With PBEsol, we obtain for monoclinic Ba2Ge2AsP3 [C2] (+1.6% uniaxial strain along [001], other dimensions held) an energy relative to the unstrained structure of 2.031 meV atom⁻¹ and a uniaxial stress (+ tensile, − compressive) of 1.593 GPa.
Calculations on Tl5Br4I [C2/m] (+1.5% biaxial strain in the (001) plane) with evGW0@PBEsol yield a calculated energy gap of 3.17 eV.
With rev-vdW-DF2, we obtain for alpha-yttrium disilicate (+1% uniaxial strain along [001]) a calculated lowest direct band-gap energy E_dir of 4.963 eV.
Calculations on trigonal MoV2O6 [P-31m] (on the lattice of Nb2MoO6) with WC yield an electronic density of states near the Fermi level (within about 0.2 eV) of 0.397 states/eV per atom, a DOS spin polarization near EF of 95.82 % and a highest spin moment of any atom of 1.458 μ_B.
With HSE06, we obtain for orthorhombic CdMgTe2 [Pmc21] a calculated energy gap of 2.36 eV.
With QSGW, we obtain for trigonal InBPSb [P3m1] a calculated lowest direct band-gap energy E_dir of 1.332 eV.
Calculations on orthorhombic Co2MoTi3Si2Ge [Ima2] with r²SCAN yield an electronic density of states near the Fermi level (within about 0.4 eV) of 0.538 states/eV per atom and a relative energy E_rel (reference: Pm ordering) of 2.217 meV atom⁻¹.
With PBEsol, we obtain for rhombohedral TiFeBiSrO6 [R3] (remark: not the ground state) a min. optical phonon freq. at Γ (imag. as negative) of 99.25 cm⁻¹.
Calculations on rhombohedral URbF6 [R-3] with HSE06 yield a polycrystalline shear modulus in the Voigt-Reuss-Hill approximation of 5.65 GPa, an aggregate Young's modulus Y (VRH) of 14.04 GPa, an elastic tensor component C11 of 23.53 GPa, an elastic tensor component C12 of 8.28 GPa, an elastic tensor component C13 of 2.57 GPa and an elastic tensor component C33 of 13.13 GPa.
Calculations on rhombohedral titanium(III) sulfide (Ti2S3) [R-3] (+3% uniaxial strain along [11-20]) with r2SCAN+D3(BJ)-ATM yield an electronic density of states near the Fermi level (within about 0.2 eV) of 0.598 states/eV per atom, an energy relative to the unstrained structure of 6.838 meV atom⁻¹ and a uniaxial stress (+ tensile, − compressive) of 4.060 GPa.
Calculations on HfH2S2 [C2/m] with rev-vdW-DF2 yield a formation energy per atom of -1.02 eV atom⁻¹.
Calculations on monoclinic C18H8N4Te2 [C2/m] with BEEF-vdW yield an electronic density of states near the Fermi level (within about 0.4 eV) of 0.143 states/eV per atom.
With MS2, we obtain for orthorhombic SnCd3S2Se2 [Pmm2] (on the lattice of Pb3SnS2Se2) an electronic density of states near the Fermi level (within about 0.2 eV) of 0.086 states/eV per atom.
Calculations on trigonal FeBaTeO6 [P312] with r²SCAN yield a net spin moment of 0.22 Bohr magnetons per atom.
With r²SCAN, we obtain for tetragonal Cd4PbSe5 [I-4] (remark: without LO-TO splitting) a maximum zone-center phonon frequency (no LO-TO splitting) of 183 cm⁻¹.
In the lab, C6H11F6N2P (P21/c) at ambient pressure shows a volume of 9.88 Å³/atom (173 K, diffraction). Calculations on monoclinic C6H11F6N2P [P21/c] (at 2 GPa) with PET-OMat-S+D3(BJ) (machine-learned potential) yield a mean atomic volume of 8.5 Å^3/atom.
With PBEsol+DMFT, we obtain for perovskite thallium manganese fluoride (+2% uniaxial strain along [001]) a highest long-lived on-site d-electron moment in the paramagnetic (PM) phase of 4.904 μ_B and an instantaneous d-shell moment (maximum over sites) of 4.914 μ_B.
With r²SCAN, we obtain for Rh4NiCu [P3m1] a formation energy per atom of 0.07 eV atom⁻¹.
Calculations on TaMoAuAl5 [Pmm2] (-0.5% biaxial strain in the (100) plane) with HSE06 yield an electronic density of states near the Fermi level (within about 0.2 eV) of 0.234 states/eV per atom, an energy relative to the unstrained structure of 0.543 meV atom⁻¹ and an average in-plane stress (tensile positive) of -1.205 GPa.
With PET-OMat-S (machine-learned potential), we obtain for tetragonal In3ZnCo4 [P4/mmm] a mean atomic volume of 14.4 Å^3/atom.
With r2SCANh, we obtain for monoclinic PtTiZr2S8 [P2/m] (+2.4% uniaxial strain along [010]) a calculated lowest direct band-gap energy E_dir of 1.396 eV.
Experiment gives GaP (zincblende, F-43m) an electron mass of 0.35 m_e. Calculations on wurtzite gallium phosphide with r²SCAN (remark: doubtful) yield a CBM effective mass of 0.19 m₀.
Calculations on C6H18I2N2Pd [C2/m] with HSE06 yield a calculated energy gap of 2.85 eV.
With HSEsol, we obtain for triclinic C10H8Cl2CuI2N2 [P-1] a highest spin moment of any atom of 0.660 μ_B.